Computed values

PBE gives ScAlO3 perovskite (space group Pnma) a mean atomic volume of 10 Å3/atom. As measured, ScAlO3 (Pnma) has a volume of 9.30 Å³/atom (293 K, diffraction).
r²SCAN predicts that zinc blende beryllium selenide (space group #216) has a mean atomic volume of 17 Å3/atom.
PBE+D3(BJ) predicts that Zn₂PBr (space group #160) has a mean atomic volume of 23 Å3/atom.
r²SCAN predicts that ordered In₀.₂₅Ga₀.₇₅As₀.₇₅Sb₀.₂₅ (space group #8) has a mean atomic volume of 26 Å3/atom.